Computed values

[PBE+D3(BJ)] tantalum zirconium sulfide TaZrS4 (P2/m, No. 10): density of states within about 0.4 eV of the Fermi level = 0.355 states/eV per atom
[PET-OMat-S (machine-learned potential)] GaAl intermetallic (Pm, No. 6), neutral vacant Ga site (VGa) (next to 9 Al and 3 Ga), 32-atom supercell, Ga-rich conditions: defect formation energy = 0.43 eV
[SevenNet-l3i5 (machine-learned potential)] lanthanum nickel phosphide LaNi2P2 (I4/mmm, No. 139): volume = 15.5 Å³ per atom [measured: volume 15.47 Å³/atom (diffraction)]
[PBE+D3] magnesium zinc oxide MgZnO2 (R-3m, No. 166), F incorporated on the O sublattice (FO), 1-in-14 replacement (remark: doubtful: it includes the strain energy of another functional's geometry): substitution energy = 1.06 eV
[PET-OMat-S+D3(BJ) (machine-learned potential)] cadmium zinc selenide CdZnSe2 (R3m, No. 160), (11-20) surface plane, thickness t = 12.6 Å: surface energy = 0.44 J/m²
[PET-OMat-S (machine-learned potential)] Ta4MoWC2N4 (Cm): bulk modulus = 348 GPa
[GFN1-xTB (tight binding)] 2H-MoSe2 (P63/mmc), under +3% of biaxial strain in the (0001) plane: calculated widest gap near the Fermi level = 1.117 eV, calculated gap between filled and empty levels = 1.117 eV [measured: unstrained MoSe2 (2H, P63/mmc): band gap 1.1 eV (indirect, bulk)]
[PBEsol+D3(BJ)] Ge3N8Si3 (R3, No. 146), O incorporated on the N sublattice (ON) (next to 3 Ge), 1-in-16 replacement (remark: doubtful): net spin moment of the cell = 0.000 μB, largest spin moment on one atom = 0.000 μB
[PBEsol] Br3CdCl3Ti, two-dimensional structure: electron affinity = 5.58 eV
[PBEsol] SnSiGe4N8 (Pm): mean electronic relative permittivity = 5.374, long-wavelength refractive index (mean over directions) = 2.318
[PBEsol] gallium aluminum nitride GaAl2N3 (Imm2, No. 44), (010) surface plane, thickness t = 4.7 Å: mean distance to the nearest neighbour = 1.835 Å, distance between the film's outermost nuclei = 3.228 Å, shortest distance between two atoms = 1.794 Å
[PBEsol+D3(BJ)] Al5As4Ga3Sb4 (P3m1, No. 156) (remark: doubtful: it includes the strain energy of another functional's geometry): energy of formation = -0.11 eV per atom
[PBE] Li4Mg2SiSn (Cmm2, No. 35), neutral vacant Si site (VSi), 32 atoms/cell (remark: doubtful: the moment doesn't fit the electron count, so bands are partly filled on this k-mesh): calculated gap between filled and empty levels = 0.000 eV
[r2SCAN] hafnium zirconium selenide HfZrSe4 (R-3m, No. 166), (11-20) surface plane, thickness t = 9.9 Å: electron affinity = 4.80 eV
[LDA] AlAsGaIn2P3 (Amm2, No. 38), neutral vacant P site (VP) (next to 1 Al, 1 Ga and 2 In), 32 atoms/cell (remark: doubtful): net spin moment of the cell = 0.000 μB, largest spin moment on one atom = 0.000 μB
[PBEsol] ZrTi2FeNi2 (P21/m), (010) surface, 4.1 Å film (remark: doubtful): work function = 3.87 eV
[PW91] B4Rb4S3Se9 (P1, No. 1) (remark: doubtful: it includes the strain energy of another functional's geometry): energy of formation = -0.61 eV per atom
[r2SCAN] gamma-CuTi (P4/nmm, No. 129), (100) surface plane, thickness t = 6.2 Å: density of states within about 0.2 eV of the Fermi level = 0.991 states/eV per atom
[PBE] Bi2GeTe4 (R3m, No. 160), two-dimensional structure, 1-layer: calculated smallest direct gap = 0.562 eV [measured: bulk Bi2GeTe4 (R-3m): band gap 0.2 eV (0 K)]
[SevenNet-l3i5+D3(BJ) (machine-learned potential)] CdHgTe2 (R3m), Ga substituting for Hg, 1 in 7: substitution energy = -0.33 eV
[LDA] ZnGeN2 (zinc germanium dinitride) (P21/c, No. 14), (010) surface plane, thickness t = 9.6 Å: ionization potential = 6.16 eV
[r2SCAN] potassium indium telluride KInTe2 (I4/mcm, No. 140): energy of formation = -0.89 eV per atom
[r2SCAN+D3(BJ)-ATM] 3R-moly disulfide, two-dimensional structure, 4-layer slab (remark: doubtful): electron affinity = 4.39 eV [measured: MoS2 (P63/mmc): electron affinity 4 eV]
[SevenNet-l3i5 (machine-learned potential)] BiSb (bismuth antimonide) (R3m, No. 160), (11-20) surface plane, thickness t = 8.9 Å: surface energy = 0.26 J/m²
[PBE] cadmium zinc oxide CdZn2O3 (R3, No. 146): energy of formation = -1.26 eV per atom
[PBE] beryllium zinc oxide BeZnO2 (P3m1, No. 156), neutral vacant O site (VO) (next to 1 Be), 36-atom cell, μ_i = μ_i(pure element): defect formation energy = 2.97 eV
[PBE] mattagamite (cobalt ditelluride), (010) surface plane, thickness t = 9.4 Å: mean distance to the nearest neighbour = 2.524 Å, distance between the film's outermost nuclei = 8.239 Å, shortest distance between two atoms = 2.467 Å
[PBE] Sc5N4P (I4/m), (001) surface, 7.1 Å film: surface energy = 0.70 J/m²
[PBE] VAl intermetallic (P4/mmm, No. 123), Ga incorporated on the Al sublattice (Ga_Al), 25% Ga doping: density of states within about 0.4 eV of the Fermi level = 0.762 states/eV per atom
[r2SCAN] iridium palladium nickel germanide IrPd2NiGe2 (P21/m, No. 11), (010) surface plane, thickness t = 7.5 Å: work function = 4.85 eV
[PBEsol+D3(BJ)] γ-copper monobromide, (110) surface plane, thickness t = 10.1 Å: electron affinity = 4.03 eV
[PBE] CoFe intermetallic (Cmmm, No. 65), (100) surface plane, thickness t = 5.6 Å: net moment = 2.35 μB per atom